Computed values

* NaAg3C2O6 (space group P-3m1): MACE-MPA-0+D3(BJ) (machine-learned potential) formation enthalpy -1.09 eV/atom
* YBi3Cl12 (space group Im-3m): DFT-PBE (remark: doubtful: it includes the strain energy of another functional's geometry) formation enthalpy -1.29 eV/atom
* Al2B2PN3 (space group Pm): PBE+D3(BJ) (remark: doubtful: it includes the strain energy of another functional's geometry) formation enthalpy -0.57 eV/atom
* ordered In0.5Ga0.5N (space group Cm): DFT (LDA) (remark: doubtful: it includes the strain energy of another functional's geometry) formation enthalpy -0.39 eV/atom
* Pb2SnSTe2 (space group Cm): PET-OMat-S (machine-learned potential) formation enthalpy -0.39 eV/atom
* Sb2SeTe2 (space group Pm), ultrathin sheet, 1 layer: DFT (LDA) (remark: doubtful: it includes the strain energy of another functional's geometry) formation enthalpy -0.11 eV/atom
* AuZr2 (space group I4/mmm): SevenNet-l3i5 (machine-learned potential) formation enthalpy -0.41 eV/atom
* RuPb2 (space group P42/mnm): PET-OMAD-S (machine-learned potential) formation enthalpy 0.31 eV/atom
* Si3GeSn2 (space group I-4m2): PW91 (remark: doubtful: it includes the strain energy of another functional's geometry) formation enthalpy 0.15 eV/atom
* ordered Mg0.25Cd0.5Zn0.25Te0.25Se0.75 (space group P1): MACE-MPA-0 (machine-learned potential) formation enthalpy -0.74 eV/atom
* CrMoCN (space group P3m1): DFT-PBE (remark: doubtful) formation enthalpy -0.23 eV/atom
* Cd2SSe (space group P3m1): DFT-PBE formation enthalpy -0.64 eV/atom
* ordered Ga0.25Al0.75As0.5Sb0.5 (space group Pm): MS2 (remark: doubtful: it includes the strain energy of another functional's geometry) formation enthalpy -0.34 eV/atom
* ordered Zr0.5Ti0.5C (space group Pmmn): PET-OMAD-S (machine-learned potential) formation enthalpy -0.87 eV/atom
* ScInAl2N4 (space group Imma): DFT-PBE (remark: doubtful: it includes the strain energy of another functional's geometry) formation enthalpy -1.06 eV/atom
* ordered Hf0.5Zr0.5Br3.5Cl0.5 (space group P1): PET-OMAD-S+D3(BJ) (machine-learned potential) formation enthalpy -1.68 eV/atom
* indium monotelluride (InTe) (space group I4/mcm): optB88-vdW (remark: doubtful: it includes the strain energy of another functional's geometry) formation enthalpy -0.28 eV/atom [measured: formation enthalpy -17.2 kcal/mol (298 K)]
* cubic potassium antimonide: PET-MAD-S 1.6 (machine-learned potential) formation enthalpy -0.56 eV/atom [measured: K3Sb (P63/mmc): formation enthalpy -0.47 eV/atom (298 K, thermochemical tables)]
* yttrium oxide (Y2O3) (space group R-3c): DFT-r2SCAN formation enthalpy -3.84 eV/atom [measured: Y2O3 (Ia-3): formation enthalpy -1900 kJ/mol, or -3.9 eV/atom (298 K)]
* FeCoPtNi (space group P2/m): DFT (LDA) (remark: doubtful: it includes the strain energy of another functional's geometry) formation enthalpy -0.02 eV/atom
* layered LiCoO2 (space group R-3m): DFT-PBEsol formation enthalpy -1.58 eV/atom [measured: formation enthalpy -678.1 kJ/mol, or -1.757 eV/atom (powder, 298 K, high-temperature oxide melt drop solution calorimetry)]
* Cs2SiCl6 (space group Fm-3m): DFT-PBEsol formation enthalpy -1.66 eV/atom
* Co2Al5 (space group P6_3/mmc): SCAN (remark: doubtful: it includes the strain energy of another functional's geometry) formation enthalpy -0.48 eV/atom [measured: formation enthalpy -290 kJ/mol (experimental value quoted from de Boer et al.)]
* Zn4SnGeSi2N8 (space group P1): PET-OMAD-S (machine-learned potential) formation enthalpy -0.54 eV/atom